DFT results

Within r2SCAN, the neutral In vacancy in orthorhombic BiInSeS2 (Pnma) (In-rich) is found to have a formation energy of 4.11 eV.

Within LDA, tetragonal LaCoSb2 (P4/nmm) (compare: mixture) is found to have a DFT-LDA atomic volume of 22.87 A^3/atom, a LDA formation energy of -0.700 eV atom⁻¹ and a LDA max. site moment of 0.71 Bohr magnetons.

hexagonal Ti3Al3C5 (P63/mmc) was studied in r2SCAN, where its volume equals 10.6 A^3/atom.

monoclinic Ag(SO2)(AsF6) (P21/c) was studied in DD-r2SCANH with spin-orbit coupling, where its calculated electronic band gap equals 7.04 eV.

Within PBEsol, LaSnO (P4/nmm) is found to have a ΔH_f of -2.23 eV atom⁻¹.

Within HSE06, monoclinic FeSbSe (P21/c) is found to have a calculated electronic band gap of 1.18 eV.

Mn3Nb6O11 (P-3m1) was studied in r2SCAN, where its magnetic moment equals 0.00 μ_B/atom.

Within HSE06, triclinic AgBiP2S6 (P-1) is found to have a calculated electronic band gap of 1.91 eV. As measured, it has a band gap of 1.7 eV (powder, 295 K, diffuse reflectance).